Simulation summary

[DFT-HSE06] tetragonal Li5Cd4In2VS12 (space group No. 81): calculated smallest direct gap = 1.62 eV
[r2SCANh] tetragonal vanadium antimonate (VSbO4) (space group No. 109): calculated electronic band gap = 1.45 eV
[r2SCAN+rVV10] monoclinic InC2 (space group No. 11): ρ = 4.56 g cm⁻³, formation energy with respect to competing phases = 101 meV per atom, crystal binding energy relative to isolated atoms = 5.92 eV per atom, electronic density of states at the Fermi level N(EF) = 0.22 per eV per atom
[DFT-r2SCAN] monoclinic SrCuZnF7 (space group No. 14): ρ = 4.49 g cm⁻³, formation energy with respect to competing phases = -10 meV per atom, crystal binding energy relative to isolated atoms = 4.06 eV per atom
[r2SCAN+rVV10] La2MgPtSe5 (space group Pmc21): volume = 25.1 Å³ per atom
[DFT-r2SCAN] Y2O3 (space group P6122): E_f = -3.54 eV per atom; vs experiment: Y2O3 (Ia-3): formation enthalpy -1905.3 kJ/mol (298 K)
[DFT-r2SCAN] rhombohedral Ba3Ir2O9 (space group No. 166): shear modulus = 55 GPa, E-modulus = 140 GPa
[r2SCAN+U] monoclinic bismuth chromite: ρ = 8.61 g cm⁻³, formation energy with respect to competing phases = 20 meV per atom; vs experiment: density 8.715 g/cm³ (perovskite, from unit-cell volume)
[DFT-r2SCAN] monoclinic strontium dicarbide (SrC2) (space group No. 3): net spin moment = 0.00 μ_B/atom
[DFT-r2SCAN] orthorhombic cobalt diphosphide (CoP2) (space group No. 18): calculated smallest direct gap = 0.58 eV; vs experiment: CoP2 (P21/c): band gap 0.34 eV (powder, temperature dependence of resistivity)
[DFT-r2SCAN] trigonal BaLa5Ir3 (space group No. 156) (remark: the magnetic order is undecided): maximum atomic magnetic moment μ_max = 0.23 μB, magnetisation μ0M = 0.01 T, abs((N_↑ − N_↓)/(N_↑ + N_↓)) at EF = 6 %, energy advantage of parallel spin alignment over the best alternative arrangement = 2 meV per magnetic atom
[DFT-r2SCAN] orthorhombic Cu4PdO5 (space group No. 66), (151)-oriented surface: γ_surf = 1.06 J m-2